Computed values

* B31 nickel monosilicide, (001) surface plane, d_slab = 11.2 Å: SevenNet-l3i5 (machine-learned potential) surface energy 1.69 J/m²
* ordered Hf0.75Zr0.25S0.25Se1.75 (Cm), 2D form, layer count 2: PBE+D3(BJ) hole mass (harmonic mean over directions) 0.187 m_e
* InAlO3 (R3c), (11-20) surface plane, d_slab = 10.3 Å: HSE06@PBE computed smallest direct gap 3.380 eV
* SrSnP (P4/nmm), (100) surface, 10.8 Å film: PBEsol mean distance to the nearest neighbour 2.632 Å, distance between the film's outermost nuclei 8.604 Å, shortest distance between two atoms 2.412 Å
* AsSbSTe2 (R3m), Se substituting for S, 1 in 7: optB86b-vdW (remark: doubtful: it includes the strain energy of another functional's geometry) substitution energy 0.08 eV
* BaNbO3 (Pm-3m): SCAN computed band gap 0.00 eV
* Ge2AsP (Cm), sheet, 1 layer: PBE+D3(BJ) (remark: doubtful) electron affinity 3.79 eV
* zinc sulphide (P3m1), point defect As_S, substituted fraction x = 1/18: PBE lattice constant a 3.848 Å, lattice constant c 6.356 Å, mean distance from the doped site to its 4 nearest neighbours 2.422 Å, change in volume per atom 0.876 %
* body-centered cubic niobium metal: r²SCAN density of states within about 0.2 eV of the Fermi level 1.397 states/eV per atom, mean Fermi velocity 6.051 10⁵ m/s
* ordered Sn0.1Si0.4Ge0.5 (Cm), point defect Sn_Si⁰ (site 4 of 4), supercell size: 30 atoms: r²SCAN mean outward shift of the defect site's first shell of neighbours 0.173 Å, largest shift of a host atom 0.178 Å
* monoclinic sodium nickelate, (100) surface plane, d_slab = 7.5 Å: r²SCAN mean distance to the nearest neighbour 1.970 Å, distance between the film's outermost nuclei 6.910 Å, shortest distance between two atoms 1.842 Å
* rhombohedral Bi (R-3m), (11-20) surface, 4.6 Å film: PBEsol surface energy 0.35 J/m² [experiment: Bi (phase not stated): mean surface energy 0.5 J/m² (513 K)]
* ordered Si1.5Ge0.5C (I-4m2): MACE-MPA-0 (machine-learned potential) elastic constant C44 69.63 GPa
* Co (Fm-3m), (001) surface, 19.1 Å film: RPBE net magnetic moment 1.62 μB per atom
* ZrGeO4 (C2/m): PBEsol formation energy -2.52 eV per atom
* ordered Hf0.5Zr0.5N (I4_1/amd), point defect V_Zr⁰, supercell size: 32 atoms: PBE mean outward shift of the defect site's first shell of neighbours 0.055 Å, largest shift of a host atom 0.091 Å
* cesium hexachlororhenate (Fm-3m): LDA largest spin moment on one atom 2.144 μB
* Nb2W5 (C2/m), (001) surface plane, d_slab = 10.5 Å: PBEsol density of states within about 0.2 eV of the Fermi level 0.855 states/eV per atom
* Ti3MoCo2 (Fmm2): EAM (force field) (remark: doubtful: it relaxed to a cell whose proportions differ from the given one's by over 8%) volume 15.2 Å³ per atom
* Ag5CuSn2 (Pm), Au substituting for Ag (site 2 of 5), under +0.8% of biaxial strain in the (001) plane (on the ordered crystal's own axes), 10% Au: PBEsol lattice constant a 5.074 Å, lattice constant b 4.722 Å, lattice constant c 5.874 Å, mean distance from the doped site to its 12 nearest neighbours 2.922 Å, change in volume per atom 0.082 %
* Mn2FeCo3P3 (Amm2): LDA net magnetic moment 0.86 μB per atom
* ScGaYAlN4 (Pm): PBEsol volume 13.1 Å³ per atom
* rutile-type iridium dioxide: PBEsol volume 10.6 Å³ per atom [experiment: volume 10.68 Å³/atom (diffraction)]
* Ta (Im-3m), (001) surface, 16.6 Å film: PBEsol (remark: doubtful: it includes the strain energy of another functional's geometry) surface energy 2.77 J/m² [experiment: Ta (bcc, Im-3m): mean surface energy 2.8 J/m²]
* BaLiTeF (P4/nmm), (100) surface plane, d_slab = 4.5 Å: rSCAN electron affinity 2.49 eV
* pyrite-type gold diantimonide, point defect P_Sb, substituted fraction x = 1/16: PBEsol substitution energy 0.46 eV
* ilmenite-type magnesium metastannate (R-3), (11-20) surface plane, d_slab = 8.0 Å: HSE06 ionization potential 7.84 eV
* HfWO5 (Pmc21): HSE06@PBE computed band gap 2.64 eV
* Cd2AsBr (P3m1): PBEsol lowest optical phonon at the zone centre (negative if imaginary) 46.36 cm⁻¹
* NiFe (R-3m): PW91 density of states within about 0.2 eV of the Fermi level 0.929 states/eV per atom, mean Fermi velocity 3.399 10⁵ m/s, spin polarisation near the Fermi level -57.61 %, largest spin moment on one atom 2.504 μB [experiment: Fe0.5Ni0.5 (alloy, Fm-3m): ordered moment 2.54 μB (single crystal, for Fe, 300 K, disordered, neutron scattering)]
* titanium(IV) sulfide (P-3m1): rev-vdW-DF2 density of states within about 0.2 eV of the Fermi level 0.179 states/eV per atom, mean Fermi velocity 3.386 10⁵ m/s
* ordered Zr0.5Ti0.5N (R-3m), point defect Hf_Ti, Hf doping level: 25%: PBEsol density of states within about 0.4 eV of the Fermi level 0.371 states/eV per atom